Pd3In5 (R-3m)
functional: DFT-r2SCAN
cell volume per atom: 20.7 Å³/atom

LiScSiO4 (Pnma, no. 62)
functional: DFT-r2SCAN
cell volume per atom: 10.7 Å³/atom
expt.: volume = 10.70 Å³/atom (diffraction)

PdAl3 (Pnma, no. 62)
functional: DFT-r2SCAN
cell volume per atom: 16.2 Å³/atom

V2WO8 (Cm, no. 8)
functional: DFT-r2SCAN
cell volume per atom: 13.0 Å³/atom

2H-carborundum (P6_3mc, no. 186)
functional: r²SCAN+rVV10
cell volume per atom: 10.3 Å³/atom
expt.: volume = 10.34 Å³/atom (diffraction)

K4SnSe4 (Pnma, no. 62)
functional: r²SCAN+rVV10
cell volume per atom: 34.0 Å³/atom

TlMgCl3 (R-3)
functional: r²SCAN+rVV10
cell volume per atom: 27.1 Å³/atom

Sc2Zr3Pt3 (Cmcm)
functional: DFT-r2SCAN
cell volume per atom: 19.7 Å³/atom

Sr2Ta3N6 (C2/m, no. 12)
functional: DFT-PBE
cell volume per atom: 14.1 Å³/atom

LuSeF (Pmmn, no. 59)
functional: r²SCAN+rVV10
cell volume per atom: 22.5 Å³/atom

PbGe13O28 (Cmmm, no. 65)
functional: r²SCAN+rVV10
cell volume per atom: 9.6 Å³/atom

zirconium nitride fluoride (Fmmm, no. 69)
functional: r²SCAN+rVV10
cell volume per atom: 13.5 Å³/atom

Li3AlSe3 (P1, no. 1)
functional: r²SCAN+rVV10
cell volume per atom: 20.6 Å³/atom

alpha-anhydrous magnesium chloride
functional: r²SCAN+rVV10
cell volume per atom: 24.2 Å³/atom
expt.: volume = 21.88 Å³/atom (diffraction)

Ca2FeO3Br (P4/nmm)
functional: r²SCAN+U+rVV10
cell volume per atom: 15.4 Å³/atom

Cu2ICl (I-42d)
functional: r²SCAN+rVV10
cell volume per atom: 22.6 Å³/atom

HfPdPb (P4mm, no. 99)
functional: r²SCAN+rVV10
cell volume per atom: 21.8 Å³/atom

Cs2YbI4 (Cmce, no. 64), no spin
functional: r²SCAN+rVV10
cell volume per atom: 49.5 Å³/atom

YAgTe2 (P-42_1m, no. 113)
functional: r²SCAN+rVV10
cell volume per atom: 29.3 Å³/atom

LiCu3TiSe4 (P-43m, no. 215)
functional: DFT-r2SCAN
cell volume per atom: 20.7 Å³/atom

PbSiF8 (C2/m, no. 12)
functional: HSE06+D3
cell volume per atom: 13.2 Å³/atom

NdAg2Si2 (I4/mmm, no. 139)
functional: DFT-r2SCAN
cell volume per atom: 19.1 Å³/atom
expt.: volume = 18.97 Å³/atom (diffraction)

Ba2ThC6 (C2/m, no. 12)
functional: r²SCAN+rVV10
cell volume per atom: 19.4 Å³/atom

MgRhIn2 (Fm-3m, no. 225)
functional: BEEF-vdW
cell volume per atom: 19.3 Å³/atom

HfTiN2 (P6_3/mmc, no. 194)
functional: DFT-r2SCAN
cell volume per atom: 10.5 Å³/atom

Fe2AlB2 (Cmmm, no. 65)
functional: DFT-r2SCAN
cell volume per atom: 9.1 Å³/atom
expt.: volume = 9.28 Å³/atom (diffraction)

Cu3HgGaS4 (Cm, no. 8)
functional: DFT-r2SCAN
cell volume per atom: 19.1 Å³/atom

LiCd7PdRh15O32 (Cm)
functional: DFT-r2SCAN
cell volume per atom: 12.1 Å³/atom

BaAgP7 (P2_1/m, no. 11)
functional: r²SCAN+rVV10
cell volume per atom: 25.0 Å³/atom

ZrCu2As2 (Cmcm, no. 63)
functional: DFT-r2SCAN
cell volume per atom: 15.8 Å³/atom

LaPdAs (P63/mmc)
functional: DFT-r2SCAN
cell volume per atom: 22.4 Å³/atom

BaCu2 (P6/mmm, no. 191)
functional: DFT-r2SCAN
cell volume per atom: 24.5 Å³/atom